First-principles data

Q: What does HSE06 give for CdTiO3 (Pna21)?
A: The calculated minimum vertical gap between the valence and conduction bands is 4.03 eV, the volumetric mass density is 6.30 g/cm^3 and the E_hull (compound itself excluded from the hull) is 39 meV per atom.
Measurements on CdTiO3 (orthorhombic, Pnma) find a density of 6.5 g/cm³ (298 K). Measurements on CdTiO3 (Pnma) find a band gap of 2.8 eV (powder, diffuse reflectance).

Q: What does HSE06 give for SnCaI4 (No. 10)?
A: The calculated minimum vertical gap between the valence and conduction bands is 3.24 eV, the volumetric mass density is 4.01 g/cm^3 and the E_hull (compound itself excluded from the hull) is 0 meV per atom.

Q: What does HSE06 give for Ca3GaAs3 (Pnma)?
A: The calculated minimum vertical gap between the valence and conduction bands is 1.02 eV.

Q: What does HSE06 give for CdHg2Te2S (No. 119)?
A: The calculated minimum vertical gap between the valence and conduction bands is 0.48 eV.

Q: What does HSE06 give for LuRhO3 (Pnma)?
A: The calculated minimum vertical gap between the valence and conduction bands is 2.79 eV.
As measured, it has a band gap of 2.2 eV (perovskite, approximate).

Task: estimate the r2SCAN result for seligmannite (CuPbAsS3).
Answer: calculated minimum vertical gap between the valence and conduction bands 1.07 eV
In the lab, it shows a band gap of 1.31 eV (orthorhombic).

Task: estimate the HSE06 result for CuGa3P2Se2 (Fmm2).
Answer: calculated minimum vertical gap between the valence and conduction bands 1.56 eV

Task: estimate the HSE06 result for Cu4HfTe4 (P-43m).
Answer: calculated minimum vertical gap between the valence and conduction bands 2.33 eV and calculated E_g^SOC 2.05 eV